Computed values

At the DFT (LDA) level, cubic aluminum antimonide (AlSb) [F-43m] (remark: doubtful) shows a mean electronic dielectric constant ε∞ of 12.48 and a directionally averaged long-wavelength refractive index of 3.533. In experiments on it, the electronic permittivity is 10.24 and the refractive index is 3.2 (298 K).